Calculations on tetragonal ordered ScTa$_{0.5}$Nb$_{0.5}$O$_{4}$ [I$\bar{4}$, No. 82] (biaxial ε$_{∥}$ = -3%, (001) plane) with PBEsol yield a cell volume per atom of 10.3 Å3/atom. With r2SCAN+rVV10, we obtain for monoclinic Bi$_{2}$Sn$_{6}$AuPd [C2, No. 5] a DOS within ~0.2 eV of E$_{F}$ of 0.408 states/eV per atom. With r2SCAN+rVV10, we obtain for TaZrS3Te [P3m1] (at 0.5 GPa) a DOS within ~0.2 eV of E$_{F}$ of 0.526 states/eV per atom. Calculations on tetragonal rutile stannic oxide (-0.75% axial strain in the [100] direction) with PBEsol (remark: without LO-TO splitting) yield a highest-frequency Γ mode without LO–TO splitting of 739 cm-1. Experiment gives unstrained SnO2 (P42/mnm) a highest zone-centre phonon of 781 cm⁻¹ (Raman). Calculations on PtNi3Ge4 [Pmc21] (+1.5% uniaxial strain along [100]) with WC yield a DOS within ~0.4 eV of E$_{F}$ of 0.314 states/eV per atom and a uniaxial stress σ (positive in tension) of 1.120 GPa. Calculations on tetragonal ordered Cd$_{0.5}$Zn$_{0.5}$O [P$\bar{4}$m2, No. 115] (under biaxial strain of +2.4% in the (001) plane, other dimensions fixed) with LDA yield a lowest zone-center optical phonon frequency (negative if imaginary) of 102.5 cm-1. With HSE06@PBE, we obtain for hexagonal zinc telluride [P6$_{3}$mc, No. 186] a computed band-gap energy of 2.25 eV. Measurements on ZnTe (P63mc) find a band gap of 2.3 eV (nanostructure, micro-photoluminescence of single nanowires at room temperature). With r²SCAN, we obtain for rhombohedral ordered KTa$_{0.5}$Nb$_{0.5}$O$_{3}$ [R3m, No. 160] (under biaxial strain of -2.25% in the (0001) plane, other dimensions fixed) (remark: doubtful: the cell may not be fully relaxed) an effective mass of electrons of 0.39 m_e. Calculations on monoclinic ordered Sn$_{0.5}$Ge$_{0.5}$Si$_{2}$N$_{4}$ [Pm, No. 6] with PET-OMAD-S (machine-learned potential) yield a K$_{0}$ of 170 GPa. Calculations on tetragonal Ni$_{2}$WTi [P4/mmm, No. 123] with MACE-MPA-0 (machine-learned potential) (remark: without LO-TO splitting) yield a highest-frequency Γ mode without LO–TO splitting of 187 cm-1. With PBEsol, we obtain for monoclinic Sn$_{4}$AuIn$_{4}$Ni [C2, No. 5] (remark: doubtful) a DOS within ~0.2 eV of E$_{F}$ of 0.263 states/eV per atom. Calculations on orthorhombic ordered Hf$_{0.25}$Zr$_{0.75}$O$_{2}$ [C222, No. 21] (biaxial ε$_{∥}$ = +1.5%, (100) plane) with LDA yield a lowest zone-center optical phonon frequency (negative if imaginary) of 107.8 cm-1, an ε$_{∞}$ (isotropic average) of 4.394 and a n$_{avg}$ (long-wavelength limit, mean over directions) of 2.096. With PBE, we obtain for monoclinic MoCr$_{7}$N$_{8}$ [Cm, No. 8] (remark: doubtful) a formation energy from the elements of -0.50 eV atom⁻¹. With r²SCAN, we obtain for rhombohedral Ti$_{3}$Hf$_{4}$N$_{7}$ [R$\bar{3}$m, No. 166] (+4.5% axial strain in the [0001] direction) an a of 3.092 Å, a unit cell dimension c of 55.57 Å, a density ρ of 10.35 g/cm3, a mean distance to the closest neighbouring atom of 2.209 Å, a minimum distance from Hf to its nearest neighbors of 2.239 Å and a distance from hafnium to the furthest atom in its first coordination sphere of 2.268 Å. With PBE, we obtain for orthorhombic Pt$_{2}$MoSi$_{3}$ [Pmc2$_{1}$, No. 26] (-2.25% axial strain in the [001] direction) an a of 3.547 Å, a cell length b of 9.265 Å, a unit cell dimension c of 5.400 Å, a density ρ of 10.67 g/cm3, a mean distance to the closest neighbouring atom of 2.447 Å and a minimum distance from Si to its nearest neighbors of 2.393 Å. When Pt2MoSi3 (Pmc21) is measured, a = 3.484, b = 9.151, c = 5.482 Å (293 K, diffraction, on the paper's own axes). With PBEsol, we obtain for trigonal ordered Ga$_{0.5}$Al$_{0.5}$N [P3m1, No. 156] a harmonic average of the effective mass of holes over crystal directions of 0.661 m_e. Calculations on 6H-SiC [P63mc] (started as P63mc (form 2)) with r2SCAN+D3(BJ) yield a cell volume per atom of 10.2 Å3/atom. In experiments on it, the volume is 10.36 Å³/atom (6-layer polytype, diffraction). Calculations on monoclinic Sn$_{2}$Cu$_{3}$Ag$_{2}$Pd [Pm, No. 6] (applied [010]–[001] shear of +4.5%) with r²SCAN yield a computed band-gap energy of 0.00 eV. With HSE06, we obtain for trigonal YIn$_{4}$B$_{3}$N$_{8}$ [P3m1, No. 156] a computed band-gap energy of 1.15 eV. With PBEsol, we obtain for tetragonal Co$_{8}$PdMg$_{3}$ [P$\bar{4}$m2, No. 115] a formation energy from the elements of 0.01 eV atom⁻¹. With PBEsol, we obtain for cubic bismuth arsenide [F$\bar{4}$3m, No. 216] a cell volume per atom of 36.0 Å3/atom. With HSE06, we obtain for ScAlN2 [P3m1] a computed band-gap energy of 4.49 eV. With PBEsol, we obtain for tetragonal lead titanium oxide [P4mm, No. 99] (biaxial ε$_{∥}$ = +1.2%, (100) plane) an energy difference ΔE with respect to the unstrained lattice of 1.424 meV/atom and an average in-plane stress (σ$_{xx}$ + σ$_{yy}$)/2 (tensile > 0) of 1.758 GPa. With MACE-MPA-0 (machine-learned potential), we obtain for tetragonal NiCoSi$_{4}$ [P4/mmm, No. 123] (under biaxial strain of +2% in the (001) plane, other dimensions fixed) an energy difference ΔE with respect to the unstrained lattice of 12.19 meV/atom and an average in-plane stress (σ$_{xx}$ + σ$_{yy}$)/2 (tensile > 0) of 6.927 GPa. Calculations on rock-salt CdTe [Fm-3m] (-0.5% biaxial strain in the (001) plane) with LDA (remark: doubtful: it includes the strain energy of another functional's geometry) yield an energy difference ΔE with respect to the unstrained lattice of -1.376 meV/atom. Calculations on monoclinic ordered Na$_{0.5}$Li$_{0.5}$MnO$_{2}$ [P2/m, No. 10] with PBE yield a maximum spin magnetic moment on a single atom of 3.609 Bohr magnetons. With PBE+U, we obtain for orthorhombic MnBaKO$_{3}$ [Cmce, No. 64] a net magnetization of 0.67 μB/atom. Calculations on Hf2ZrTiS8 [I-42m] with PBEsol (remark: without LO-TO splitting) yield a highest-frequency Γ mode without LO–TO splitting of 399 cm-1. With LDA, we obtain for trigonal Ti$_{3}$LaBa$_{2}$O$_{9}$ [P$\bar{3}$m1, No. 164] a density ρ of 6.416 g/cm3, a mean distance to the closest neighbouring atom of 2.120 Å, an a of 5.561 Å, a unit cell dimension c of 6.776 Å and a mean distance d$_{avg}$ of the 6 nearest atoms from the Ti site of 1.964 Å. With PBE+U, we obtain for trigonal V$_{5}$Li$_{2}$Na$_{2}$O$_{12}$ [P$\bar{3}$, No. 147] an a of 5.256 Å and a unit cell dimension c of 9.449 Å. Calculations on Ni [I4/mmm] (at 2 GPa) with LDA (remark: doubtful) yield a net magnetization of 0.58 μB/atom. Experiment gives Ni (Fm-3m) at ambient pressure a saturation moment per atom of 0.616 μB (near 0 K). With SevenNet-0 (machine-learned potential), we obtain for trigonal AlCuTi$_{2}$ [P3m1, No. 156] a second-order elastic constant C$_{44}$ of 24.70 GPa, a Poisson's ratio (Hill) of 0.424, a polycrystalline longitudinal elastic wave velocity v$_{l}$ of 5.246 km/s, a S-wave velocity of the polycrystalline material of 1.904 km/s and a θ$_{D}$ from elastic constants of 256.4 K.